TlBiF4 (P3121) | DFT (PBE) | heat of formation -2.21 eV per atom
BaSiO2Cl2 (P63/mmc) | r2SCAN+rVV10 | theoretical energy band gap 4.43 eV
Ba3Er4O9 (R3) | DFT (r2SCAN) | volume per atom 16.5 Å3/atom; vs experiment: volume 16.76 Å³/atom (diffraction)
Na3Gd3Mg2S8 (C2) | DFT (PBE) | mass per unit volume 4.03 g/cm^3 | crystal binding energy relative to isolated atoms 4.32 eV per atom
Eu2BN2Br (R-3m) | DFT (r2SCAN) (remark: the magnetic order is undecided) | net spin moment 2.33 Bohr magnetons per atom
FeVN2 (P6_3/mmc) | DFT (r2SCAN) | heat of formation -0.66 eV per atom
Li2ZnB2O5 (P1) | hybrid DFT (HSE06) | net spin moment 0.00 Bohr magnetons per atom
BaCoSi2O6 (Fdd2) | r2SCAN+U | volume per atom 16.0 Å3/atom
RbAlSb2 (P4_2/mnm) | r2SCAN+rVV10 | heat of formation -0.42 eV per atom
Na2US3 (C2/m) | r2SCAN+rVV10 (remark: the magnetic order is undecided) | net spin moment 0.33 Bohr magnetons per atom
Y3BiO4Br4 (P4mm) | DFT (r2SCAN) | net spin moment 0.00 Bohr magnetons per atom
Rb3NiF6 (I4/m) | r2SCAN+U | mass per unit volume 4.05 g/cm^3 | formation energy with respect to competing phases 10 meV atom⁻¹